Q: What does r2SCAN give for SnGa2ZnAs4 (I-42m)?
A: The lowest zone-centre optic mode frequency (negative when imaginary) is 73.44 cm-1, the mean phonon thermal conductivity κ_ph at a temperature of 300 K is 21.88 W m-1 K-1, the lattice thermal conductivity in the c direction at 300 K is 21.83 W m-1 K-1 and the average lattice thermal conductivity of the isotopically pure crystal at 300 K is 22.49 W m-1 K-1.

Q: What does r2SCAN give for calcium nickel nitride (P42/mmc)?
A: The atomic volume is 14.7 A^3/atom.
As measured, it has a volume of 14.98 Å³/atom (diffraction).

Q: What does PBEsol give for W2Nb2C3 (Imm2)?
A: The atomic volume is 11.7 A^3/atom.

Q: What does rev-vdW-DF2 give for Ca4Cl3FAt4 (I-42m)?
A: The E_form is -2.20 eV per atom.

Q: What does HSE06 give for Bi4Se3O4 (Amm2) (-3.6% biaxial strain in the (010) plane, other dimensions held)?
A: The calculated min. direct gap is 1.930 eV, the strain-induced change in total energy is 29.29 meV/atom and the average in-plane stress (σ_xx + σ_yy)/2 (tensile > 0) is -7.300 GPa.

Task: estimate the LDA (VWN) result for alpha-krypton difluoride (I4/mmm) (at 2 GPa).
Answer: calculated min. direct gap 3.252 eV

Task: estimate the optB88-vdW result for TeI3 (Cm).
Answer: lowest zone-centre optic mode frequency (negative when imaginary) 17.13 cm-1

Q: What does PBEsol give for FeAlSr6O2 (Fm-3m)?
A: The calculated VBM–CBM gap is 0.00 eV.

Q: What does MACE-MPA-0 (machine-learned potential) give for RhRu4MoNb2 (P4/mmm)?
A: The shear modulus (VRH average) is 74.76 GPa, the VRH Young's modulus is 203.2 GPa, the C11 is 304.1 GPa, the C12 is 185.5 GPa, the C13 is 213.6 GPa and the C33 is 337.0 GPa.

Q: What does HSE06 give for PdCoGe4 (R-3m) (-3% biaxial strain in the (0001) plane)?
A: The near-Fermi-level density of states (DOS, window half-width ≈ 0.2 eV) is 0.240 states/eV per atom and the average in-plane stress (σ_xx + σ_yy)/2 (tensile > 0) is -6.785 GPa.

Q: What does r2SCAN give for ZnLaMg2P3 (P63/mmc)?
A: The calculated min. direct gap is 1.710 eV.

Q: What does r2SCAN give for Al2YSc2N5 (R3m) (remark: without LO-TO splitting)?
A: The highest Γ-point phonon frequency is 720 cm-1.